{"compound": "MnFeB2", "space_group": "No. 38", "measured": "MnFeB2 (alloy, Pnma): saturation moment per atom 0.6816 μB (magnetometry)", "method": "DFT (r2SCAN)", "total magnetic moment per atom [μB/atom]": 1.10}